First-principles data

Ti₃MoCo₂ (Fmm2); PBE; V/N: 14.4 Å^3/atom
Li₆CS (P6̄m2), +1.5% biaxial strain in the (0001) plane; PBEsol (remark: doubtful); V/N: 12.6 Å^3/atom
D1a MoNi₄, +1.5% biaxial strain in the (001) plane; PET-OMat-S (machine-learned potential); V/N: 11.8 Å^3/atom; vs experimental value: unstrained MoNi4 (I4/m): volume 11.66 Å³/atom (diffraction)
GaAl2N3 (P3m1); PET-MAD-S 1.6 (machine-learned potential); V/N: 10.7 Å^3/atom
ordered W₀.₅Mo₀.₅N (Cc), +1.5% biaxial strain in the (010) plane; r²SCAN; V/N: 10.4 Å^3/atom
Ge5Si (P-3m1), -1% biaxial strain in the (0001) plane; r²SCAN; V/N: 21.9 Å^3/atom
Mn3GaN (Pm-3m); SevenNet-l3i5 (machine-learned potential); V/N: 10.8 Å^3/atom; vs experimental value: volume 11.85 Å³/atom (diffraction)
SnMoSe₄ (P2/m); LDA; V/N: 22.2 Å^3/atom
CrTaC₂ (R3̄m), spins alternating (11-20) planes; PBE; V/N: 10.1 Å^3/atom
CuAu-ordered GaAs₀.₅Sb₀.₅ (P4̄m2); PET-OMat-S (machine-learned potential); V/N: 26.9 Å^3/atom
Pd₂BiSb (P6̄m2); PBE; V/N: 22.3 Å^3/atom
MgZnHgTe3 (C222); PET-MAD-S 1.6 (machine-learned potential); V/N: 32.4 Å^3/atom
ordered Ga₀.₅Al₀.₅Ni (Fm3̄m); PET-OMat-S (machine-learned potential); V/N: 12.1 Å^3/atom
ordered In₀.₂₅Ga₀.₅Al₀.₂₅Sb (R3m); PBEsol; V/N: 30.2 Å^3/atom
AlCu (P4/mmm), +1.5% biaxial strain in the (001) plane; r²SCAN; V/N: 13.2 Å^3/atom; vs experimental value: unstrained AlCu (C2/m): volume 14.03 Å³/atom (diffraction)
ordered Mg₀.₅Zn₀.₅Al₂O₄ (F4̄3m); PBEsol; V/N: 9.5 Å^3/atom